Al6Ti2Ta in #21 | r²SCAN | lattice parameter a: 5.024 Å | lattice parameter b: 8.542 Å | unit cell dimension c: 6.965 Å | density: 4.872 g/cm^3 | avg. NN distance rNN: 2.707 Å | minimum first-shell distance around Ta: 2.710 Å
La3Rh6Co2B6 in Fmmm | PBE | largest single-site spin moment (m_max): 0.000 μ_B
W2Mo in Fmmm | EAM (force field) | cell volume per atom: 15.8 Å^3/atom
InGaO3 in #155, uniaxially strained by -1.5% along [0001] | PBEsol | cell volume per atom: 11.1 Å^3/atom; vs expt.: unstrained InGaO3 (P63/mmc): volume 11.42 Å³/atom (diffraction)
PdS2 in #61, uniaxially strained by -3% along [001] | LDA | DOS within ~0.4 eV of EF: 0.272 states/eV per atom
Al4PAs3 in Cm | PBE (remark: doubtful) | average electron effective mass: 0.32 m_e
CaCl2 in #225 | PBEsol | static dielectric constant ε0: 9.9; vs expt.: CaCl2 (deformed rutile, Pnnm): static permittivity 10.5
wurtzite InAs in P63mc | LDA (remark: doubtful) | modulus of rigidity (Hill average): 26.38 GPa | E_Hill: 68.93 GPa | elastic constant C11: 97.07 GPa | elastic constant C12: 46.63 GPa | elastic constant C13: 32.77 GPa | elastic constant C33: 116.3 GPa; vs expt.: InAs (F-43m): shear modulus 28 GPa, Young's modulus 74 GPa
PtNbSSe3 in #156, at the lattice parameters of VPtSSe3 | PBE+D3(BJ) | avg. NN distance rNN: 2.511 Å | ⟨dNN⟩ (Nb site, 6-fold coordination): 2.563 Å
AlB2-type YB2 in P6/mmm | PBE | DOS within ~0.2 eV of EF: 0.316 states/eV per atom | mean Fermi speed: 6.142 10⁵ m/s
Ti4C3N in #166, at the lattice parameters of Zr4C3N | PBEsol | avg. NN distance rNN: 2.289 Å | ⟨dNN⟩ (Ti site, 6-fold coordination): 2.323 Å
trigonal Te in #152, +2% isotropic strain within the (0001) plane | PBE+D3+SOC | lowest zone-center optical phonon frequency (negative if imaginary): 73.31 cm-1
LaScIn2O6 in #187 | PBEsol | cell volume per atom: 14.6 Å^3/atom
ordered TiSi0.75Ge0.25 in #65 | LAK (remark: doubtful: it includes the strain energy of another functional's geometry) | formation energy from the elements: -0.38 eV per atom
CrTiHf2N4 in #10 | PBE | formation energy from the elements: -1.39 eV per atom
Hg5Cd2Se7 in #160 | Stillinger-Weber (force field) | elastic constant C44: 19.67 GPa | Poisson's ratio (Voigt–Reuss–Hill average): 0.316 | isotropic aggregate VP: 3.286 km s⁻¹ | vt (polycrystal): 1.706 km s⁻¹ | elastic Debye temperature θD: 187.1 K